ordered PbZr0.5Ti0.5O3 in #107, -1% biaxial strain in the (001) plane | SCAN (remark: doubtful) | effective mass of electrons 0.91 m_0
Sn7ZnO8 in #8 | DFT-LDA (remark: doubtful: the k-points may have missed a band edge, or a crossing of bands) | effective mass of electrons 0.47 m_0
Li3Zn in Fm-3m | DFT-LDA | C44 24.44 GPa | VRH Poisson's ratio 0.338
Ga2Al2NSb3 in #115 | MACE-MPA-0 (machine-learned potential) (remark: doubtful: it relaxed to a cell whose proportions differ from the given one's by over 8%) | C44 29.45 GPa | VRH Poisson's ratio 0.372 | HV (empirical estimate) 2.362 GPa | vL (polycrystal) 3.965 km/s | aggregate shear-wave velocity VS 1.788 km/s | θD^el 207.3 K
Zr3Si3N8 in #174 | DFT (PBEsol) | effective mass of electrons 0.46 m_0
Ag2CoSnO4 in #12, spins ferromagnetic | DFT (PBE) | net magnetization 0.38 Bohr magnetons per atom
ZrO2 in Pca21 | rigid-ion Morse (force field) | polycrystalline shear modulus in the Voigt-Reuss-Hill approximation 154.3 GPa | Young's modulus E in the Hill approximation 391.6 GPa | total energy with respect to the P21/c structure -5.28 meV per atom | VRH Poisson's ratio 0.269 | vL (polycrystal) 9.040 km/s | aggregate shear-wave velocity VS 5.081 km/s; vs lab value: ZrO2 (monoclinic, P21/c): shear modulus 97 GPa (polycrystal, extrapolated to zero porosity); ZrO2 (phase not stated): Young's modulus 207 GPa (ceramic), Poisson's ratio 0.31 (298 K), longitudinal speed of sound 7020 m/s (ceramic, sample density 5.70 g/cm3), transverse speed of sound 3660 m/s (ceramic, sample density 5.70 g/cm3)
carobbiite (KF), +3.6% biaxial strain in the (111) plane, other dimensions held | DFT (PBE) | elastic strain energy 8.395 meV per atom | half-trace of the in-plane stress tensor (compression negative) 2.077 GPa
Sr2HfNbO6 in #123 | DFT (r2SCAN) | DOS near EF (about ±0.2 eV) 0.247 states/eV per atom
HfSn3Se8 in #121, -0.75% biaxial strain in the (001) plane | DFT (PBEsol) | DOS near EF (about ±0.4 eV) 0.265 states/eV per atom | elastic strain energy 1.055 meV per atom | half-trace of the in-plane stress tensor (compression negative) -0.911 GPa
W2CrMoO12 in Imm2 | SCAN (remark: doubtful: it includes the strain energy of another functional's geometry) | formation enthalpy -1.98 eV atom⁻¹
LiAg3 in I4/mmm, +1.5% biaxial strain in the (001) plane | DFT (PBEsol) | ε⊥ (normal to the (001) plane) -2.079 %
ordered Ca0.5Sr0.5HfO3 in #38 | SevenNet-l3i5 (machine-learned potential) | lowest zone-centre optic mode frequency (negative when imaginary) 40.09 cm^-1
Ca3WO6 in #148 | PBE0@PBE | calculated lowest direct bandgap 5.942 eV
YScInN3 in #107, +3% biaxial strain in the (110) plane | DFT (PBE) (remark: doubtful) | hole conductivity effective mass (directional harmonic mean) 0.380 m_0
Hf3Ge3N8 in #44 | HSEsol | calculated band-gap energy 1.91 eV
AlB2-type ZrB2 | rev-vdW-DF2 | volume 10.2 Å³/atom; vs lab value: volume 10.18 Å³/atom (diffraction)
Cu3Au2Ag3Sn4 in #10 | DFT (PBEsol) | DOS near EF (about ±0.4 eV) 0.360 states/eV per atom
K4ZnP2 in #20 | DFT-LDA (remark: doubtful) | hole conductivity effective mass (directional harmonic mean) 1.240 m_0
AuCu2 in P-3m1, -2% uniaxial strain along [0001] | PET-OMAD-S (machine-learned potential) | lowest zone-centre optic mode frequency (negative when imaginary) 82.47 cm^-1
rocksalt TaN | rSCAN (remark: doubtful: it includes the strain energy of another functional's geometry) | total energy with respect to the P-62m structure 386.1 meV per atom
CdCO3 in R-3c, on the lattice of MnCO3 | PBE+U | calculated band-gap energy 3.59 eV
LuTaO4 in Cmmm | hybrid DFT (HSE06) | calculated lowest direct bandgap 4.262 eV
ZnSiN2 in #156 | DFT (PBEsol) | effective mass of electrons 0.26 m_0
Si3Ge7C2 in Cm | DFT (PBE) | DOS near EF (about ±0.4 eV) 0.129 states/eV per atom
ZrSnGeSi3N8 in #160, +2.4% uniaxial strain along [0001] | DFT (r2SCAN) | mean transverse normal strain -0.430 %
Hf2SnO6 in #164 | GW (G0W0@PBEsol) | calculated band-gap energy 3.90 eV
ordered HfSnS3.5Se0.5 in #8, -1% biaxial strain in the (001) plane | SevenNet-0 (machine-learned potential) | elastic strain energy 1.209 meV per atom | half-trace of the in-plane stress tensor (compression negative) -0.809 GPa
ordered Si2.5Ge0.5N4 in #9, -2.4% uniaxial strain along [100] | HSE06@PBE | calculated lowest direct bandgap 5.945 eV
ordered ZnSe0.2Te0.8 in #82 | HSE06@PBE | calculated lowest direct bandgap 2.157 eV
ZrSiGe2O8 in #2 | DFT (PBE) | ρ_calc 5.373 g/cm3 | average distance from each atom to its closest neighbor 1.867 Å | lattice parameter a 4.539 Å | cell length b 5.384 Å | lattice parameter c 5.387 Å | average nearest-neighbor distance at the 6-coordinate Zr site 2.078 Å
CePdBi in #216 | DFT (PBEsol) | max. atomic spin moment ms 0.855 μB